Crystal	Symmetry	System	measured	Method	Remark	Result
Ga2S2Se	Imm2	+1.2% biaxial strain in the (100) plane	-	PET-MAD-S 1.6 (machine-learned potential)	-	volume 23 Å³ per atom
Pb$_{2}$GaVO$_{6}$	P4/mmm	12 GPa	-	PBEsol	doubtful: the k-mesh, or the interpolation on it, may be too coarse	density of states within about 0.2 eV of the Fermi level 0.076 states/eV per atom
K$_{5}$AgTe$_{3}$	P$\bar{6}$2m	-	-	LDA	-	formation energy -0.8 eV per atom
B1 NdS	-	-1.2% strain applied along the [001] axis	unstrained NdS (Fm-3m): volume = 23.03 Å³/atom (diffraction)	PBEsol+U	doubtful: the cell isn't fully relaxed	volume 23 Å³ per atom